First-principles data

Task: estimate the PBE+D3(BJ) result for monoclinic TiSnS$_2$Se$_2$ (C2/m) (+3% uniaxial strain along [010]).
Answer: density of states within about 0.2 eV of the Fermi energy 0.268 states/eV per atom, total energy per atom referenced to zero strain 5.292 meV per atom and longitudinal stress in uniaxial tension (+) or compression (−) 2.631 GPa

Task: estimate the LAK result for a sheet of tungsten sulfoselenide (WSeS) (+1.5% uniaxial strain along a shortest lattice vector) (remark: doubtful).
Answer: IP 5.41 eV

Task: estimate the DFT (PBEsol) result for monoclinic CdZn$_3$Se$_3$Te (Cm) (-3.6% uniaxial strain along [010]).
Answer: total energy per atom referenced to zero strain 6.972 meV per atom and longitudinal stress in uniaxial tension (+) or compression (−) -2.427 GPa

Q: What does PET-OMAD-S (machine-learned potential) give for trigonal PbZrNSb (P3m1)?
A: The volume per atom is 23.3 Å^3/atom.

Q: What does DFT (PBEsol) give for monoclinic ordered Si$_{0.5}$Ge$_{0.25}$Sn$_{0.25}$ (Cm) (-0.5% uniaxial strain along [100])?
A: The longest Si–neighbour distance in the first coordination sphere is 2.593 Å and the mean lateral strain ε$_{lat}$ is 0.152 %.

Q: What does DFT-LDA give for HfZrSi2O8 (I-4m2)?
A: The harmonic mean of the directional hole effective masses is 2.232 mₑ.

Task: estimate the GFN1-xTB (tight binding) result for InGaAl8As10 (Cm, monoclinic) ((100) biaxial strain, ε = +2%).
Answer: total energy per atom referenced to zero strain 6.171 meV per atom and average in-plane stress (tensile positive) 2.202 GPa

Task: estimate the DFT-LDA result for InBN2 (P-62m) (remark: doubtful).
Answer: harmonic mean of the directional hole effective masses 0.675 mₑ

Task: estimate the MEAM (force field) result for Mn2Fe3Co7 (Fmmm) (remark: without LO-TO splitting).
Answer: maximum zone-center phonon frequency (no LO-TO splitting) 294 cm-1

Q: What does WC give for cubic SrSnO3 (Pm-3m)?
A: The Voigt-Reuss-Hill Poisson ratio ν$_{VRH}$ is 0.250, the longitudinal wave speed c$_L$ in a polycrystal is 6.689 km s⁻¹, the v$_t$ (polycrystal) is 3.861 km s⁻¹ and the Debye temperature (elastic) is 536.8 K.

Task: estimate the PET-OMAD-S (machine-learned potential) result for gamma-copper(I) bromide (+3% biaxial strain in the (001) plane, other dimensions held) (remark: without LO-TO splitting).
Answer: maximum zone-center phonon frequency (no LO-TO splitting) 117 cm-1
In experiments on unstrained CuBr (F-43m), the highest zone-centre phonon is 138 cm⁻¹ (single crystal, 80 K, Raman).

Task: estimate the SevenNet-0+D3(BJ) (machine-learned potential) result for a sheet of zirconium disulfide (ZrS$_2$) (-1% biaxial strain in its plane).
Answer: total energy per atom referenced to zero strain 2.012 meV per atom and mean normal membrane stress (tension positive) -0.853 N/m

Task: estimate the PBE+U result for orthorhombic K$_2$AgSb (Cmcm).
Answer: harmonic mean of the directional hole effective masses 1.321 mₑ

Q: What does DFT (PBE) give for SnPtS4 (P-3m1)?
A: The electron band mass is 0.41 mₑ.

Task: estimate the DFT (PBE) result for CsLiPb2Cl6 (P4/mmm) (at 4.5 GPa).
Answer: ΔV/V -15.34 %

Q: What does DFT (PBEsol) give for monoclinic CoPdNi$_2$Ge$_4$ (Pm) (-1.5% uniaxial strain along [100])?
A: The density of states within about 0.2 eV of the Fermi energy is 0.322 states/eV per atom, the total energy per atom referenced to zero strain is 0.958 meV per atom and the longitudinal stress in uniaxial tension (+) or compression (−) is -1.266 GPa.

Q: What does GW (G0W0 from PBE) give for HfSnO4 (P-4m2)?
A: The computed minimum direct band gap is 3.344 eV.

Q: What does r2SCAN meta-GGA give for Cd6SeSTe4 (P3)?
A: The unit-cell parameter a is 7.799 Å, the lattice parameter c is 7.376 Å, the mass per unit volume is 5.538 g/cm3 and the ⟨d$_{NN}$⟩ is 2.688 Å.

Task: estimate the PET-OMat-S (machine-learned potential) result for orthorhombic CoNiGeSi (Pmn2$_1$) (-3.6% biaxial strain in the (001) plane, other dimensions held).
Answer: total energy per atom referenced to zero strain 42.87 meV per atom and average in-plane stress (tensile positive) -16.41 GPa

Task: estimate the DFT (PBEsol) result for A15 V3Au (Pm-3n).
Answer: E$_{form}$ -0.09 eV per atom

Q: What does PET-OMAD-S (machine-learned potential) give for monoclinic ordered TiSi$_{0.5}$Ge$_{0.5}$ (P2/m) (+1.5% biaxial strain in the (001) plane) (remark: without LO-TO splitting)?
A: The maximum zone-center phonon frequency (no LO-TO splitting) is 345 cm-1.

Q: What does DFT (PBEsol) give for wurtzite-derived magnesium germanium nitride (+1% biaxial strain in the (001) plane)?
A: The electron band mass is 0.24 mₑ.

Task: estimate the optB88-vdW result for trigonal Na$_2$PdC$_2$ (P-3m1) (at 5 GPa).
Answer: harmonic mean of the directional hole effective masses 1.803 mₑ

Task: estimate the DFT (PBEsol) result for orthorhombic Hf$_3$SnO$_8$ (C222).
Answer: volume per atom 13.8 Å^3/atom